| compound | symmetry | case | method | calculated smallest direct gap [eV] | experiment |
|---|---|---|---|---|---|
| Ba2LaTaO6 | Pmm2 | at 2 GPa | mBJ | 4.277 | - |
| ordered In0.5Ga0.5P0.75As0.25 | Pmm2 | uniaxial strain ε = -1% along [100] | HSE06@PBE | 1.308 | - |
| ordered In0.5Ga0.5S | R3m | +2% equibiaxial strain in (0001) | HSE06@PBE | 1.137 | - |
| GaAlN2 | P3m1 | - | HSE06@PBE | 3.875 | - |
| ordered Na0.5Li0.5AsSe2 | Cm | uniaxial strain ε = -2% along [010] | HSE06 hybrid DFT | 0.883 | - |
| Ta2O5 (tantalum pentoxide) | Pmmn | - | mBJ | 4.073 | Ta2O5 (Amm2): band gap 4.0 eV (powder, diffuse reflectance) |
| ordered Sn0.1Si0.4Ge0.5 | Cm | uniaxial strain ε = -3% along [001] | LAK | 1.003 | - |
| GaLuO3 | R3c | - | LDA (VWN) | 3.513 | - |
| chalcopyrite copper aluminum diselenide | I-42d | - | DFT (PBE) | 0.842 | band gap 2.67 eV (chalcopyrite) |
| HfO2 (hafnium oxide) | P4_2/nmc | uniaxial strain ε = -1.6% along [100] | SCAN | 5.160 | unstrained HfO2 (monoclinic, P21/c): smallest direct gap 5.61 eV (powder, 300 K, diffuse reflectance) |
| ordered GaTe0.25Se0.75 | P3m1 | uniaxial strain ε = +2.25% along [11-20] | GLLB-SC | 0.552 | - |
| rhombohedral barium titanate | - | uniaxial strain ε = +1% along [0001] | GW (G0W0 from PBEsol) | 4.809 | unstrained BaTiO3 (P4mm): smallest direct gap 3.05 eV (298 K, optical absorption) |
| SnGeSiN4 | Cm | +0.5% equibiaxial strain in (001) | GLLB-SC | 2.300 | - |
| Y3Si6N11 | P4bm | under 9 GPa pressure | r2SCAN meta-GGA | 3.638 | - |
| ordered GeS0.375Se0.25Te0.375 | C2/m | - | HSE06@PBE | 0.481 | - |
| ordered Ga0.75Al0.25Sb | Pmm2 | uniaxial strain ε = +1.5% along [010] | HSE06@PBE | 0.838 | - |